Calculated properties

Cu2TlCsCl4(100) surface (space group I222), 14.7-Å-thick slab
functional: r²SCAN
CBM depth below vacuum: 2.69 eV

PtRh2 (space group P-3m1)
functional: GGA-PBEsol
DOS within ~0.4 eV of E_F: 1.510 states/eV per atom

MoNbN2 (space group Pmma), neutral vacant Nb site (Va_Nb), 32-atom simulation cell, with respect to the elemental phases
functional: r²SCAN
defect formation energy: 2.52 eV

Fe3Zr2Si (space group P63/mmc)
functional: GGA-PBEsol
ΔH_f: -0.60 eV/atom

hexagonal diamond Si (space group P63/mmc), Cu substituting for Si, 1 in 72
functional: vdW-DF-C09
remark: doubtful: it includes the strain energy of another functional's geometry
substitution energy E_sub: 1.82 eV

Fe3Ge (space group Fm-3m)
functional: HSEsol
DOS within ~0.4 eV of E_F: 0.584 states/eV per atom
spin polarization ratio near the Fermi energy: -62.91 %
largest on-site spin moment: 2.989 μB
lab value: Fe3Ge (Pm-3m): ordered moment 2.2 μB (for Fe, magnetization and Mossbauer spectroscopy)

RuMo(100) surface (space group C2), 3.5-Å-thick slab
functional: vdW-DF-cx
E_vac − E_F: 4.04 eV

K2Pb2AsSb (space group P3m1)
functional: MACE-MPA-0 (machine-learned potential)
elastic tensor component C44: 9.40 GPa
polycrystalline Poisson's ratio ν (Hill average): 0.307
longitudinal sound velocity v_l (polycrystalline): 2.395 km s⁻¹
v_t (polycrystal): 1.265 km s⁻¹
Debye temperature (elastic): 126.3 K

Ca5SbP2 (space group Fmmm), Te substituting for P (Te_P), 1 out of 8
functional: MVS
DOS within ~0.4 eV of E_F: 0.272 states/eV per atom

AlTaTi(10-10) surface (space group P63/mmc), 11.8-Å-thick slab
functional: HSE12
DOS within ~0.2 eV of E_F: 0.409 states/eV per atom

Mg4HfSnO8 (space group F-43m), In substituting for Sn, 1 in 4
functional: r²SCAN
substitution energy E_sub: 2.53 eV

V3CoGaSe8 (space group R3m), As substituting for Se (next to 1 Ga and 3 V), 1 in 16
functional: HSE12
net μ_spin per cell: 9 μB
largest on-site spin moment: 1.768 μB

In5GaAs2Sb4 (space group Pm)
functional: GGA-PBEsol
DOS within ~0.4 eV of E_F: 0.495 states/eV per atom

ZnMg5O6 (space group P-3m1), neutral vacant O site (Va_O) (site 1 of 3), 48-atom simulation cell, with respect to the elemental phases
functional: r2SCAN+D4
defect formation energy: 7.53 eV

AuInTe2 (space group P21), (100) surface, 20.5 Å film
functional: LDA (VWN)
calculated E_gap: 0.35 eV

Ag3Au (space group I4/mmm), neutral N interstitial (N_i), 32-site supercell
functional: GGA-PBEsol
remark: doubtful
DOS within ~0.4 eV of E_F: 0.313 states/eV per atom

L12 Fe3Ga (space group Pm-3m), Mo substituting for Ga, 1 in 8
functional: PET-OMat-S (machine-learned potential)
substitution energy E_sub: 1.26 eV

Y3AlO (space group Pm-3m), Lu substituting for Y, 1 in 24
functional: HSE06
DOS within ~0.4 eV of E_F: 0.509 states/eV per atom

GaPdZr2 (space group P4/mmm)
functional: WC
DOS within ~0.2 eV of E_F: 0.704 states/eV per atom

Sn2CuAuPd (space group P3m1)
functional: HSE06
DOS within ~0.2 eV of E_F: 0.260 states/eV per atom

CaCs4F5(001) surface (space group I4/m), 4.5-Å-thick slab
functional: GGA-PBEsol
calculated E_gap: 0.00 eV

hexagonal GeSb4Te7 (space group P-3m1), Pt substituting for Sb (Pt_Sb) (site 1 of 2), 1 out of 16
functional: HSE06
remark: doubtful: it includes the strain energy of another functional's geometry
substitution energy E_sub: 0.26 eV

NbHf2TiO8 (space group Cmmm)
functional: MACE-MPA-0 (machine-learned potential)
ΔH_f: -3.28 eV/atom

AlAu2(100) surface (space group Pnma), 10.2-Å-thick slab
functional: SOGGA
remark: doubtful
DOS within ~0.2 eV of E_F: 0.342 states/eV per atom

Ga4Cu4Ca3(001) surface (space group I-43m), 11.1-Å-thick slab
functional: r²SCAN
E_vac − E_F: 4.27 eV

Ba2Sr4Bi3O2 (space group I4/mmm), (101) surface, 9.9 Å film
functional: TM
E_vac − E_F: 2.80 eV

Cu3MoTe4 (space group P-43m), P substituting for Te (P_Te), 1 out of 16
functional: GGA-PBEsol
DOS within ~0.4 eV of E_F: 0.596 states/eV per atom

W2Ta5 (space group R-3m)
functional: EAM (force field)
Hill-averaged shear modulus G_H: 87.18 GPa
Young's modulus (Voigt–Reuss–Hill average): 230.9 GPa
elastic tensor component C11: 346.9 GPa
elastic tensor component C12: 163.8 GPa
elastic tensor component C13: 148.8 GPa
elastic tensor component C33: 356.7 GPa

Cu2Ti(100) surface (space group Cmcm), 3.9-Å-thick slab
functional: WC
DOS within ~0.4 eV of E_F: 1.101 states/eV per atom

InNi8Sc3 (space group R3m)
functional: r2SCAN+rVV10
DOS within ~0.4 eV of E_F: 0.789 states/eV per atom

MgGe2I6 (space group P-1)
functional: HSE12
calculated largest spacing between adjacent energy levels near the Fermi level: 3.205 eV
calculated E_gap (HOMO-LUMO): 3.205 eV

Sb6STe8 (space group Cm)
functional: PET-OMAD-S+D3(BJ) (machine-learned potential)
lowest q = 0 optical phonon frequency ν_opt (minus sign if imaginary): 51.10 cm⁻¹